Compound, Space group, System, measured, Functional, Remark, Top optical phonon [cm⁻¹]
scheelite-type NaO4I, -, -, "highest zone-centre phonon = 847.3 cm⁻¹ (powder, 293 K, Raman)", DFT-PBEsol, without LO-TO splitting, 817
2H-SiC, "P6_3mc, hexagonal", external pressure of 1.5 GPa, "SiC (3-layer polytype, F-43m) at ambient pressure: highest zone-centre phonon = 795 cm⁻¹ (Raman)", DFT-PBEsol, without LO-TO splitting, 833
diamond cubic Si, Fd-3m, at 4 GPa, "Si (diamond, Fd-3m) at ambient pressure: highest zone-centre phonon = 519.5 cm⁻¹ (Raman)", DFT-PBE, without LO-TO splitting, 523
D022 VAl3, -, -2.4% strain applied along the [110] axis, -, MACE-MPA-0 (machine-learned potential), without LO-TO splitting, 368
Ga2InP3, P3m1, -, -, PET-OMAD-S (machine-learned potential), without LO-TO splitting, 361
ordered Ga0.75Al0.25Sb, "R3m, rhombohedral", -, -, DFT-PBEsol, without LO-TO splitting, 321
V3S2, "R32, rhombohedral", -, -, PET-OMat-S (machine-learned potential), without LO-TO splitting, 412
WIr2Cu, "P4/mmm, tetragonal", -, -, DFT-r2SCAN, without LO-TO splitting, 233